Q: What does PBE give for SiO2 (#181) (uniaxially strained by +1.5% along [1-100])?
A: The energy relative to the unstrained cell is 1.236 meV/atom and the uniaxial stress, positive in tension is 1.949 GPa.

Task: estimate the SCAN result for Fe2P-type MnFeP.
Answer: density of states within about 0.2 eV of the Fermi level 0.290 states/eV per atom, spin polarisation near the Fermi level 11.57 % and largest spin moment on one atom 3.248 μB
Experimentally, MnFeP (Pnma) has an ordered moment of 2.6 μB (for Mn).

Q: What does PBE give for TiHf3C3N (#160) (biaxial ε_∥ = -1%, (0001) plane)?
A: The strain normal to the (0001) plane is 0.498 %.

Q: What does PBE give for GeSiO4 (#30)?
A: The formation energy is -2.00 eV per atom.

Task: estimate the GFN1-xTB (tight binding) result for SiGe (#156).
Answer: shear modulus (Hill average) 38.74 GPa, Young's modulus (Hill average) 99.59 GPa, elastic constant C11 135.5 GPa, elastic constant C12 53.88 GPa and elastic constant C13 42.90 GPa

Task: estimate the Stillinger-Weber (force field) result for Hg2ZnSSe2 (#8).
Answer: volume 25.2 Å³ per atom

Task: estimate the revTPSS result for Mg2ZnO3 (#164) (biaxial ε_∥ = +3%, (0001) plane).
Answer: mean electron effective mass 0.28 electron masses

Q: What does r2SCAN give for Cd2TeSe (#8) (uniaxially strained by +1.5% along [010])?
A: The mean electron effective mass is 0.09 electron masses.

Q: What does PBE give for AlBiO4 (P3121)?
A: The volume is 16.7 Å³ per atom.

Task: estimate the PBEsol result for ScZnAlC2 (#115).
Answer: density 4.063 g/cm³, mean distance to the nearest neighbour 2.198 Å, lattice constant a 3.651 Å, lattice constant c 4.946 Å and mean distance from the Al site to its 6 nearest neighbours 2.302 Å

Task: estimate the r2SCAN result for α-Sn (#227) (pressure: 1 GPa).
Answer: lattice constant a 6.520 Å, density 5.689 g/cm³, mean distance to the nearest neighbour 2.823 Å, shortest distance from Sn to its first shell of neighbours 2.823 Å, longest distance from Sn to its first shell of neighbours 2.823 Å and change in volume -2.172 %
In experiments on Sn (cubic (FCC lattice), Fd-3m) at ambient pressure, a = 6.491 Å. In experiments on Sn (α (grey tin), cubic, Fd-3m) at ambient pressure, the density is 5.769 g/cm³.

Q: What does PBE give for rock-salt VN?
A: The Poisson's ratio (Hill average) is 0.287, the longitudinal speed of sound in a polycrystal is 9.251 km/s, the transverse speed of sound in a polycrystal is 5.058 km/s and the elastic Debye temperature is 813.3 K.
In experiments on it, the Debye temperature is 420 K (B1, calorimetric, computed per mole of metal atoms only, low-temperature specific heat). In experiments on VN (Fm-3m), the Poisson's ratio is 0.256 (film, VRH average of measured elastic constants).

Q: What does LDA give for Al4Se3S (#156)?
A: The mean electron effective mass is 0.47 electron masses.

Task: estimate the PBE result for Ga5AlN6 (P31m) (+1% uniaxial strain along [11-20]).
Answer: mean transverse strain -0.229 %

Q: What does LDA give for B2NP (P-6m2)?
A: The hole mass (harmonic mean over directions) is 0.086 m_e.

Task: estimate the PET-OMat-S (machine-learned potential) result for In2GaAs3 (#156).
Answer: elastic constant C44 24.54 GPa